DFT results

In the lab, TmPt3 (Pm-3m) shows a volume of 16.48 Å³/atom (diffraction). We ran rVV10 on TmPt3 (space group Pm-3m) and found that its mean atomic volume is 17.7 Å³/atom.
Measurements on Fe4N (P-43m) find a volume of 10.89 Å³/atom (diffraction). We ran PBE+U on roaldite (tetrairon nitride) and found that its mean atomic volume is 12.5 Å³/atom.
Experiment gives SbF3 (Ama2) a volume of 16.76 Å³/atom (diffraction). We ran BEEF-vdW on SbF3 (antimony(III) fluoride) (space group #40) and found that its mean atomic volume is 18.8 Å³/atom.
When BaV2O6·H2O (space group P212121) is calculated with r²SCAN+D4, the mean atomic volume is 13.3 Å³/atom.
In experiments on BiOBr (P4/nmm), the volume is 20.64 Å³/atom (diffraction). When tetragonal BiOBr (space group P4/nmm) is calculated with vdW-DF3-opt2, the mean atomic volume is 21.0 Å³/atom.
In experiments on Au (Fm-3m), the volume is 16.96 Å³/atom (diffraction). When fcc gold is calculated with vdW-DF-cx, the mean atomic volume is 17.2 Å³/atom.
In experiments on GeI2 (P-6m2), the volume is 32.94 Å³/atom (diffraction). We ran r²SCAN+D3 on CdI2-type germanium diiodide (space group #164) and found that its mean atomic volume is 35.9 Å³/atom.
When LuB2 (P6/mmm) is measured, the volume is 11.26 Å³/atom (diffraction). We ran rVV10 on AlB2-type LuB2 (space group P6/mmm) and found that its mean atomic volume is 11.3 Å³/atom.